{"formula": "Si₃C₂Ge", "sg": "P3m1, No. 156", "xc": "GGA-PBEsol", "heat of formation [eV/atom]": 0.04}
{"formula": "AlSc₅N₆", "sg": "P2/m, No. 10", "case": "-3% uniaxial strain along [001]", "xc": "MACE-MPA-0 (machine-learned potential)", "volume per atom [Å³/atom]": 10.8}
{"formula": "Ni₅PtCoFe", "sg": "P4/mmm, No. 123", "xc": "EAM (force field)", "bulk modulus B [GPa]": 182}
{"formula": "Al₂B₃N₅", "sg": "Fmm2, No. 42", "xc": "r²SCAN+rVV10", "calculated bandgap energy [eV]": 3.01}
{"formula": "BiTl₃Cl₆", "sg": "Fm3̄m, No. 225", "xc": "DFT-LDA", "calculated direct gap Eg,dir [eV]": 1.091}
{"formula": "TaYO₄", "sg": "P4̄m2, No. 115", "xc": "HSE06@PBE", "calculated bandgap energy [eV]": 4.37, "experiment": "TaYO4 (P2/c): optical gap = 5.1 eV (at an unstated temperature, from absorption and luminescence, on a powder)"}
{"formula": "Pb2SnTiO6", "sg": "Pmm2", "xc": "GGA-PBEsol", "calculated density [g/cm^3]": 8.553, "average nearest-neighbor distance [Å]": 2.046, "unit-cell parameter a [Å]": 3.995, "unit cell dimension b [Å]": 7.927, "cell parameter along the c axis [Å]": 4.150, "average distance from the Pb site to its 12 nearest neighbors [Å]": 2.878}
{"formula": "CdZnS2", "sg": "R3m", "xc": "GGA-PBEsol", "lowest optical phonon frequency at Γ (imaginary shown as negative) [cm⁻¹]": 52.78}
{"formula": "WZ AlAs", "xc": "GGA-PBE", "remark": "doubtful", "volume per atom [Å³/atom]": 23.6, "experiment": "AlAs (F-43m): volume = 22.67 Å³/atom (diffraction)"}
{"formula": "Mg4CdZnO6", "sg": "P2/m", "xc": "GGA-PBEsol", "volume per atom [Å³/atom]": 10.1}
{"formula": "MoVS2Te2", "sg": "P3m1", "xc": "rVV10", "remark": "doubtful: it includes the strain energy of another functional's geometry", "heat of formation [eV/atom]": -0.51}
{"formula": "TiHf₃N₄", "sg": "Pm3̄m, No. 221", "case": "-1.2% uniaxial strain along [111]", "xc": "r²SCAN", "density of states within about 0.2 eV of the Fermi energy [states/eV per atom]": 0.353}
{"formula": "scheelite-type HfGeO₄", "case": "at 5 GPa", "xc": "LAK", "remark": "doubtful", "hole effective mass (harmonic mean over directions) [m_0]": 1.493}
{"formula": "HfSiGe₂", "sg": "P3m1, No. 156", "xc": "MACE-MPA-0 (machine-learned potential)", "heat of formation [eV/atom]": 0.22}
{"formula": "Hf₅N₅O₂", "sg": "C2/m, No. 12", "case": "+0.8% biaxial strain in the (001) plane", "xc": "GGA-PBE", "volume per atom [Å³/atom]": 11.8}
{"formula": "Heusler SnVNi₂", "sg": "Fm3̄m, No. 225", "xc": "DFT-LDA", "net magnetic moment μ [Bohr magnetons per atom]": 0.14}